Computed values

tantalum molybdenum nitride (TaMo₂N₃) (P-6m2)
functional: DFT (PBE)
theoretical energy gap: 0.00 eV

ScNb (R-3m)
functional: DFT (PBE)
density of states N(E) averaged over approximately EF ± 0.2 eV: 1.327 states/eV per atom
average Fermi velocity: 3.891 10⁵ m/s

willemite-II Si₃N₄ (I-43d), (111) plane strained biaxially by +3%
functional: BLYP
volume per atom: 10.6 Å^3/atom
expt.: unstrained Si3N4 (P63/m): volume 10.39 Å³/atom (150 K, diffraction)

Hf3Ti2Ge3 (P63/mcm)
functional: revTPSS
remark: doubtful: it includes the strain energy of another functional's geometry
ΔEf: -0.88 eV per atom

Pd-Pt compound Pd₂Pt₃ (R-3m)
functional: MACE-MPA-0 (machine-learned potential)
remark: without LO-TO splitting
maximum zone-center phonon frequency (no LO-TO splitting): 189 cm-1

Mn-Co-Ni compound Mn₃Co₂Ni₇ (P2/m)
functional: r2SCAN meta-GGA
remark: doubtful: it includes the strain energy of another functional's geometry
ΔEf: -0.12 eV per atom

barium lanthanum gallium oxide (BaLaGaO₄) (I4mm), uniaxial [001] strain of +3%
functional: MACE-MPA-0+D3(BJ) (machine-learned potential)
volume per atom: 14.4 Å^3/atom
expt.: unstrained BaLaGaO4 (P212121): volume 15.42 Å³/atom (diffraction)

gallium scandium oxide (Ga₃ScO₆) (Cm), (001) plane strained biaxially by -2.4%
functional: DFT (PBE)
electron effective mass m*: 0.30 m_e

ScGe₂SbTe₅ (P3m1), -2.4% biaxial strain in (0001), no Poisson relaxation
functional: B3LYP
remark: doubtful: it includes the strain energy of another functional's geometry
strain energy per atom: 23.14 meV per atom

TaWS₂Se₂, ultrathin sheet
functional: r2SCAN meta-GGA
remark: doubtful
work function φ: 5.86 eV

BaB₂VO₆ (R-3)
functional: PBE+U
ΔEf: -2.92 eV per atom

Ba₂NiB₆O₁₂ (R-3)
functional: DFT (PBEsol)
net magnetic moment μ: 0.10 μB per atom

indium telluride (InTe) (C2/m)
functional: PBE+D3(BJ)
remark: without LO-TO splitting
maximum zone-center phonon frequency (no LO-TO splitting): 183 cm-1

Ge₂Sn (P-3m1)
functional: r2SCAN meta-GGA
density of states N(E) averaged over approximately EF ± 0.2 eV: 0.036 states/eV per atom

TiWCN (P3m1), uniaxial [0001] strain of -2%
functional: DFT (PBE)
theoretical energy gap: 0.00 eV

BiSbSeTe₂ (Cm), (001) plane strained biaxially by -2%
functional: PBE+D3(BJ)
strain energy per atom: 4.626 meV per atom
mean in-plane normal stress in the tension-positive convention: -1.231 GPa

Y2In3AlN6 (Cm)
functional: mBJ
mh* (harmonic average over directions): 0.802 m_e

Hf₂ZrS₅Se (P3m1), (0001) plane strained biaxially by +0.75%
functional: optB88-vdW
theoretical energy gap: 0.70 eV

CSi₃O₈ (R3m)
functional: r2SCAN meta-GGA
remark: doubtful: it includes the strain energy of another functional's geometry
ΔEf: -2.34 eV per atom

cobalt oxide (CoO) (R3m), (0001) plane strained biaxially by -2%
functional: DFT (PBEsol)
lattice constant a: 3.076 Å
c-axis lattice parameter: 7.604 Å
D_calc: 5.989 g/cm3
mean nearest-neighbour (NN) spacing: 1.858 Å
shortest Co–neighbor distance in the first coordination shell: 1.858 Å
longest center-to-vertex distance in the Co coordination polyhedron: 1.901 Å
expt.: unstrained CoO (rock salt, Fm-3m): density 6.433 g/cm³ (300 K, X-ray density)

Al₂SeS (P-3m1)
functional: PBE+D3(BJ)
bulk modulus B0: 33 GPa

tungsten platinum sulfide (WPtS₄) (P2/m), at a pressure of 6 GPa
functional: DFT (PBE)
theoretical energy gap: 0.00 eV

FePd3 (Pm-3m), on the lattice of FeNi3
functional: DFT (PBEsol)
net magnetic moment μ: 0.93 μB per atom
expt.: unstrained FePd3 (Cu3Au type (L1_2), Pm-3m): saturation moment per atom 0.975 μB

zinc-blende CuI
functional: optB88-vdW
volume per atom: 27.9 Å^3/atom
expt.: volume 27.74 Å³/atom (diffraction)